PBEsol gives Pb incorporated on the Ti sublattice in C15 TiCo2 (1 in 8) a substitution energy of 2.1 eV. r2SCAN+SOC gives a neutral Sn vacancy (site 2 of 2) in Sn2Si6C7Ge (Cm) (32-atom cell) a density of states within about 0.4 eV of the Fermi level of 0.160 states/eV per atom. PET-OMAD-S (machine-learned potential) gives TaWN2 (Cmc21) a formation energy of -0.9 eV per atom. r2SCAN+D3(BJ) gives PtTaNbS4Se2 (Cm) a bulk modulus of 47 GPa. PBEsol predicts that Mn incorporated on the Zr sublattice in ScZr2Al (P4/mmm) (1 in 16) has a lattice constant a of 4.297 Å, a lattice constant c of 4.335 Å, a mean distance from the doped site to its 12 nearest neighbours of 2.999 Å and a change in volume per atom of -1.244 %. PBEsol gives Zr substituting for Ti (15-fold site) in Ti3PtO (I4/mcm) (16.7% Zr) a density of states within about 0.4 eV of the Fermi level of 0.945 states/eV per atom. MS1 gives a two-dimensional (2D) nanosheet of ordered W0.5Mo0.5Te2 (Cmm2) (1 layer) an ionization energy of 4.9 eV. PBEsol predicts that CaMg4Rh (Pmma) has a density of states within about 0.4 eV of the Fermi level of 0.537 states/eV per atom. r2SCAN predicts that the TlMnCl3(001) surface (Pnma) (14.4 Å film) has an ionization energy of 6.0 eV. MS1 predicts that a two-dimensional (2D) nanosheet of Y2CI2 (P-3m1) (1 layer) has an electron effective mass of 0.34 electron masses. OFR2 predicts that a neutral vacancy on the N sublattice (site 6 of 6) in Sc3GaAl2N6 (Pm) (24-atom cell, from the pure elements) has a formation energy of 3.8 eV. EAM (force field) predicts that TaW4Mo5 (P4/mmm) has a volume of 16 Å³ per atom. PBEsol predicts that S incorporated on the N sublattice (site 5 of 6) in Sc2GaAl3N6 (P3m1) (1 in 24) has a calculated widest gap near the Fermi level of 1.054 eV and a calculated gap between filled and empty levels of 0.000 eV. r2SCAN predicts that a two-dimensional (2D) nanosheet of MoSeTe (P63mc) (2 layers) (remark: doubtful) has an electron affinity of 5.0 eV. HSE06 predicts that Mo incorporated on the Si sublattice in TaSi2 (P3112) (1 in 18) has a substitution energy of 2.5 eV. PET-MAD-S 1.6 (machine-learned potential) predicts that the Au4Cu(101) surface (I4/mmm) (11.3 Å film) has a surface energy of 1.2 J/m². In the lab, Cu0.2Au0.8 (alloy) shows a mean surface energy of 1.14 J/m² (1123 K). HSE06 predicts that Br incorporated on the S sublattice (next to 3 Cu and 1 Si) in Cu2SiS3 (Cmc21) (1 in 18) has a calculated widest gap near the Fermi level of 0.956 eV, a calculated gap between filled and empty levels of 0.956 eV, a net spin moment of the cell of 1 μB and a largest spin moment on one atom of 0.202 μB. As measured, undoped Cu2SiS3 (Cc) has a band gap of 2.56 eV (powder). PBEsol gives Nb4Cu3 (Cmmm) a density of states within about 0.4 eV of the Fermi level of 0.882 states/eV per atom. PBEsol gives the (100) surface of CoNi4Si10 (I4/m) (8.5 Å film) a surface energy of 1.8 J/m². SevenNet-l3i5 (machine-learned potential) predicts that Ru3RhAl8 (Immm) has a formation energy of -0.7 eV per atom. PBEsol predicts that the CeRh2Ge2(100) surface (I4/mmm) (4.1 Å film) has a density of states within about 0.2 eV of the Fermi level of 2.006 states/eV per atom. HSE06 gives IrCo (R-3m) a density of states within about 0.2 eV of the Fermi level of 0.696 states/eV per atom, a spin polarisation near the Fermi level of -22.44 % and a largest spin moment on one atom of 2.171 μB. GW (G0W0@r2SCAN) gives the ordered Sn0.2Ge0.8S0.2Se0.8(11-20) surface (R3m) (3.9 Å film) a calculated smallest direct gap of 2.316 eV. HSE06 predicts that a neutral Ge vacancy (site 3 of 3) in Ge3Si6C (Imm2) (50-atom cell) (remark: doubtful: the average over energy may be far from the value at the Fermi level itself, and can even change the other way) has a density of states within about 0.4 eV of the Fermi level of 0.018 states/eV per atom. PBEsol gives a neutral vacancy on the Ca sublattice in Sr2CaIr (Pnma) (32-atom cell, from the pure elements) a formation energy of 2.0 eV. r2SCAN+rVV10 predicts that LaScTl2Se4 (P2/m) has a calculated widest gap near the Fermi level of 1.059 eV and a calculated gap between filled and empty levels of 1.059 eV. v2-sregTM gives the ordered Mg0.25Zn0.75S0.25Se0.75(11-20) surface (P3m1) (9.9 Å film) a calculated band gap of 2.5 eV. HSE06 gives Sr3SiCl2 (Immm) a calculated band gap of 0.6 eV. HSE06 gives KTlInF7 (Amm2) (remark: doubtful: the cell and its end members may not have kept one structure) an energy of mixing from KTl2F7 and KIn2F7 in the Cmmm structure of 4.325 meV/atom. LDA predicts that epsilon-Ti2N (P42/mnm) has a calculated band gap of 0.0 eV. HSE06 gives Pb substituting for B (site 2 of 5) in MgB7 (C2/m) (1 in 56) a substitution energy of 7.4 eV. HSE06 gives S incorporated on the P sublattice in Y2PTe (R3m) (25% S) a density of states within about 0.4 eV of the Fermi level of 0.361 states/eV per atom.